Task: estimate the HSE06 result for SeO2 (selenium dioxide) [Pna21].
Answer: calculated minimum direct energy gap 4.43 eV

Q: What does HSE06 give for Na3YCl6 [R-3]?
A: The calculated minimum direct energy gap is 6.88 eV.

Q: What does HSE06 give for K2Na3LiSb2 [R3m]?
A: The calculated minimum direct energy gap is 1.59 eV.

Q: What does r2SCAN+rVV10 give for cotunnite-type SrH2 [Pnma]?
A: The calculated minimum direct energy gap is 4.32 eV.

Q: What does HSE06 give for BaHfCl6 [P-31c]?
A: The calculated minimum direct energy gap is 5.59 eV.

Task: estimate the HSE06 result for Sr2GaGeP [P21/m].
Answer: calculated minimum direct energy gap 0.88 eV

Task: estimate the HSE06 result for ScPdAs [F-43m].
Answer: calculated minimum direct energy gap 1.12 eV

Task: estimate the HSE06+D3 result for beta-mercury sulfide [F-43m].
Answer: calculated minimum direct energy gap 0.43 eV, calculated density 7.75 g/cc and energy relative to competing phases 9 meV per atom
As measured, it has a density of 7.7 g/cm³ (zincblende, 300 K). As measured, HgS (F-43m) has an optical gap of 0.54 eV (film, absorption edge from transmission and reflection).

Q: What does r2SCAN+rVV10 give for KNaSb2S4 [P2/c]?
A: The calculated minimum direct energy gap is 1.49 eV.

Q: What does HSE06 give for NbO2F (niobium dioxyfluoride) [Cc]?
A: The calculated minimum direct energy gap is 3.67 eV.
Experiment gives NbO2F (ReO3 type, Pm-3m) an optical gap of 3.1 eV (diffuse reflectance).

Q: What does HSE06 give for AgPO3 (silver metaphosphate) [P212121]?
A: The calculated minimum direct energy gap is 4.02 eV.

Task: estimate the HSE06 result for CaPb2GeS4 [R-3m].
Answer: calculated minimum direct energy gap 1.23 eV

Task: estimate the HSE06 result for Cs2Ni3Se4 [Fmmm].
Answer: calculated minimum direct energy gap 2.31 eV

Q: What does HSE06 give for Ag5SbS4 [Cmc21]?
A: The calculated minimum direct energy gap is 1.60 eV, the calculated band gap in the presence of spin-orbit coupling is 1.53 eV, the calculated density is 5.96 g/cc and the energy relative to competing phases is 14 meV per atom.
When Ag5SbS4 (Cmc21) is measured, the band gap is 1.6 eV (stephanite) and the density is 6.25 g/cm³ (stephanite, specific gravity).

Q: What does HSE06 give for K2TaSbO6 [Imma]?
A: The calculated minimum direct energy gap is 5.06 eV and the calculated band gap in the presence of spin-orbit coupling is 4.62 eV.

Q: What does HSE06 give for RbZn2AsTe [P3m1]?
A: The calculated minimum direct energy gap is 1.30 eV, the calculated density is 4.93 g/cc and the energy relative to competing phases is 8 meV per atom.